B3N2As (I-4m2, No. 119), uniaxially strained by -3% along [100]
functional: PBEsol
average volume per atom: 7.9 Å³/atom

LiBGeO4 (I-4), -0.8% biaxial strain in the (001) plane
functional: PET-OMat-S (machine-learned potential)
energy relative to the unstrained structure: 0.496 meV atom⁻¹
average in-plane stress (tensile positive): -0.960 GPa

LaRuC (P4/nmm, No. 129)
functional: PBEsol
frequency of the lowest Γ-point optical mode (negative values denote imaginary frequencies): 57.26 cm-1
phonon-induced electrical resistivity parallel to the basal plane at 300 K: 71.57 μΩ cm
c-axis ρe-ph at 300 K: 68.51 μΩ cm
e-ph coupling constant: 0.770
electron mean free path at 300 K: 2.010 nm

rutile germania, +1.5% (001) biaxial strain
functional: PBEsol
G_Hill: 126.5 GPa
Young's modulus E in the Hill approximation: 313.1 GPa
elastic stiffness coefficient c11: 252.0 GPa
elastic stiffness coefficient c12: 129.5 GPa
elastic stiffness coefficient c13: 149.3 GPa
measured: unstrained GeO2 (P42/mnm): C11 337.2 GPa (single crystal, ultrasonics), C12 188.2 GPa (single crystal, ultrasonics), C13 187.4 GPa (single crystal, ultrasonics); unstrained GeO2 (tetragonal, P42/mnm): shear modulus 150 GPa, Young's modulus 378 GPa

L10 CuPd (P4/mmm)
functional: LAK
remark: doubtful
density of electronic states g(E) within roughly 0.4 eV on either side of the Fermi level: 0.520 states/eV per atom

Pb2MgSe2Te (I4/mmm)
functional: PBEsol
harmonic mean of the directional hole effective masses: 0.239 m_0

NaCl-type cadmium telluride
functional: PET-OMAD-S (machine-learned potential)
average volume per atom: 26.9 Å³/atom
measured: CdTe (F-43m): volume 34.01 Å³/atom (diffraction)

AlB2-type zirconium diboride, +0.5% (10-10) biaxial strain
functional: r2SCAN
density of electronic states g(E) within roughly 0.2 eV on either side of the Fermi level: 0.100 states/eV per atom
energy relative to the unstrained structure: 0.957 meV atom⁻¹
average in-plane stress (tensile positive): 2.963 GPa

KCuP (P63/mmc)
functional: LDA
density of electronic states g(E) within roughly 0.2 eV on either side of the Fermi level: 0.640 states/eV per atom

rock-salt CaS (Fm-3m), at 4 GPa
functional: LDA
average volume per atom: 20.5 Å³/atom
measured: CaS (Fm-3m) at ambient pressure: volume 23.03 Å³/atom (diffraction)

rock-salt strontium oxide (Fm-3m, No. 225)
functional: PBEsol+D3(BJ)
G_Hill: 66.68 GPa
Young's modulus E in the Hill approximation: 164.2 GPa
elastic stiffness coefficient c11: 212.8 GPa
elastic stiffness coefficient c12: 46.58 GPa
elastic stiffness coefficient c44: 57.51 GPa
Voigt-Reuss-Hill Poisson ratio ν_VRH: 0.232
measured: shear modulus 59 GPa (cubic, 293 K, polycrystal average from single-crystal data), Young's modulus 143 GPa (cubic, polycrystal, 293 K, isotropic average from single-crystal data), C11 170 GPa (rocksalt), C12 43.5 GPa (cubic, single crystal, 300 K), C44 59 GPa (cubic, single crystal, 300 K), Poisson's ratio 0.21

CSi7 (P3m1, No. 156)
functional: PET-OMAD-S (machine-learned potential)
elastic stiffness coefficient c44: 50.70 GPa
Voigt-Reuss-Hill Poisson ratio ν_VRH: 0.262
Vickers hardness (empirical model): 8.499 GPa
longitudinal wave velocity of the polycrystalline aggregate: 8.379 km s⁻¹
polycrystalline shear wave velocity: 4.760 km s⁻¹
θD from the mean sound velocity: 607.6 K

Ta3WC2 (P3m1, No. 156)
functional: PBEsol
ρλ perpendicular to the c-axis: 15.18 10⁻¹⁶ Ω m²
ρλ product along [001]: 13.57 10⁻¹⁶ Ω m²
Voigt-Reuss-Hill Poisson ratio ν_VRH: 0.271
longitudinal wave velocity of the polycrystalline aggregate: 5.610 km s⁻¹
polycrystalline shear wave velocity: 3.146 km s⁻¹
θD from the mean sound velocity: 440.4 K

Al3P2As (I-4m2, No. 119)
functional: GFN1-xTB (tight binding)
average volume per atom: 21.5 Å³/atom

ferroelectric sodium nitrite, sheared by +0.75% between the [010] and [100] axes
functional: r2SCAN
remark: doubtful
shortest Na–X distance (X in the first shell): 2.423 Å

K (Im-3m)
functional: PBEsol
e-ph coupling constant: 0.125
electron mean free path at 300 K: 37.58 nm
measured: electron–phonon coupling constant 0.13 (recommended thermodynamic lambda)

YRh3Ga (Pm-3m, No. 221)
functional: MS2
average volume per atom: 18.3 Å³/atom

B3 zinc oxide, +0.75% (001) biaxial strain
functional: Tersoff (force field)
average volume per atom: 11.8 Å³/atom
measured: unstrained ZnO (P63mc): volume 11.90 Å³/atom (298 K, diffraction)

molybdenum
functional: r2SCAN
average volume per atom: 15.6 Å³/atom
measured: volume 15.57 Å³/atom (diffraction)

YGaN2 (P3m1, No. 156)
functional: LDA
remark: doubtful
harmonic mean of the directional hole effective masses: 1.582 m_0

NiAs-type SnCu, uniaxially strained by -1% along [0001]
functional: SevenNet-0 (machine-learned potential)
energy relative to the unstrained structure: 0.484 meV atom⁻¹
uniaxial stress (+ tensile, − compressive): -0.814 GPa

wurtzite AlP (P63mc)
functional: LDA
calculated E_gap: 1.80 eV
measured: AlP (F-43m): band gap 2.5 eV (0 K)

Ruddlesden-Popper barium orthostannate, uniaxial ε_[001] = +1.6%, ε⊥ = 0
functional: HSE06@PBE
calculated direct gap Eg,dir: 4.586 eV

gallium phosphide
functional: LDA
harmonic mean of the directional hole effective masses: 0.201 m_0
measured: hole mass 0.5 m_e (298 K)

cesium auride (Pm-3m, No. 221), +2.4% (110) biaxial strain
functional: PBEsol
Voigt-Reuss-Hill Poisson ratio ν_VRH: 0.253
longitudinal wave velocity of the polycrystalline aggregate: 1.753 km s⁻¹
polycrystalline shear wave velocity: 1.009 km s⁻¹
θD from the mean sound velocity: 100.2 K
measured: unstrained CsAu (CsCl type, Pm-3m): Debye temperature 72 K (from Moessbauer data, at 1 bar, Au-197 Moessbauer)

Cu3LaAl2O6 (C2/m, No. 12)
functional: PBEsol
bulk modulus B: 145 GPa

Na2HgO2 (I4/mmm, No. 139), at p = 2.5 GPa
functional: PBEsol
a: 3.328 Å
c-axis lattice parameter: 13.25 Å
mass density: 6.302 g/cc
nearest-neighbor distance averaged over all atoms: 2.112 Å
shortest O–X distance (X in the first shell): 1.984 Å
longest O–X distance (X = first-shell neighbor): 1.984 Å
measured: Na2HgO2 (I4/mmm) at ambient pressure: a = 3.413, c = 13.3 Å (diffraction)

BeMoO4 (I-4)
functional: PBE
calculated direct gap Eg,dir: 3.986 eV

potassium tetrabromopalladate(II) (P4/mmm, No. 123), uniaxially strained by +2% along [001]
functional: SCAN
calculated direct gap Eg,dir: 1.546 eV
measured: unstrained K2PdBr4 (P4/mmm): optical gap 1.82 eV (single crystal, 8 K, optical absorption)

CaCuO2 (P4/mmm), +2% biaxial strain in the (100) plane, other dimensions held
functional: PBEsol
e-ph coupling constant: 0.125
electron mean free path at 300 K: 25.11 nm

wurtzite silicon carbide
functional: PBEsol
G_Hill: 184.7 GPa
Young's modulus E in the Hill approximation: 434.2 GPa
elastic stiffness coefficient c11: 504.3 GPa
elastic stiffness coefficient c12: 111.0 GPa
elastic stiffness coefficient c13: 57.41 GPa
measured: SiC (alpha, P63mc): shear modulus 178 GPa (ceramic, 298 K, sintered, >98 wt% SiC, bulk density 3.14-3.18 g/cm3); SiC (hexagonal, P63mc): Young's modulus 448 GPa

HfZrMo2N4 (P4/mmm, No. 123)
functional: PBEsol
mass density: 10.01 g/cc
nearest-neighbor distance averaged over all atoms: 2.193 Å
a: 3.115 Å
c-axis lattice parameter: 8.847 Å
mean distance between the molybdenum site and the 6 closest atoms: 2.206 Å